Simulation summary

Q: What does PBEsol give for Sr<sub>2</sub>PbSe<sub>3</sub> (P-3m1)?
A: The mean atomic volume is 29.4 Å3/atom.

Q: What does rev-vdW-DF2 give for YGaSe<sub>3</sub> (P3m1)?
A: The mean atomic volume is 26.7 Å3/atom.

Task: estimate the PBEsol result for ZnAgCu (I4mm).
Answer: mean atomic volume 13.8 Å3/atom

Q: What does PET-MAD-S 1.6 (machine-learned potential) give for In<sub>5</sub>GaP<sub>4</sub>As<sub>2</sub> (P3m1)?
A: The mean atomic volume is 25.7 Å3/atom.

Task: estimate the r²SCAN+rVV10+SOC result for CaZnAs (C2/m).
Answer: mean atomic volume 22.4 Å3/atom

Task: estimate the r2SCAN result for MgLuAlO<sub>4</sub> (Imma) (uniaxial [010] strain of +2%).
Answer: mean atomic volume 11.6 Å3/atom

Q: What does vdW-DF3-opt1 give for Ti<sub>3</sub>S<sub>3</sub>SeTe<sub>2</sub> (P31m)?
A: The mean atomic volume is 21.8 Å3/atom.

Task: estimate the PET-MAD-S 1.6 (machine-learned potential) result for InAl<sub>3</sub>N<sub>4</sub> (P3m1).
Answer: mean atomic volume 11.6 Å3/atom

Q: What does PBEsol give for WMoIrCu (Pmmm)?
A: The mean atomic volume is 14.1 Å3/atom.

Task: estimate the PBEsol result for ScIn<sub>4</sub>N<sub>5</sub> (I-4m2).
Answer: mean atomic volume 15.2 Å3/atom

Q: What does r²SCAN+D4 give for Ra<sub>3</sub>CaO<sub>4</sub> (Cmmm)?
A: The mean atomic volume is 20.9 Å3/atom.

Q: What does rMS-RPBEl give for Ta2NbRe (Fm-3m)?
A: The mean atomic volume is 16.7 Å3/atom.

Task: estimate the r2SCAN result for Ni<sub>2</sub>B (dinickel boride) (I4/mcm) (at p = 8 GPa).
Answer: mean atomic volume 8.3 Å3/atom
As measured, Ni2B (I4/mcm) at ambient pressure has a volume of 8.82 Å³/atom (diffraction).

Q: What does r2SCAN give for MgGaAlSeSTe<sub>2</sub> (P1)?
A: The mean atomic volume is 28.3 Å3/atom.

Q: What does PBEsol give for La3NAs2 (Immm)?
A: The mean atomic volume is 24.8 Å3/atom.

Q: What does optB88-vdW give for 8H-silicon carbide (at p = 4 GPa)?
A: The mean atomic volume is 10.3 Å3/atom.
In the lab, SiC (8-layer polytype, P63mc) at ambient pressure shows a volume of 10.34 Å³/atom (diffraction).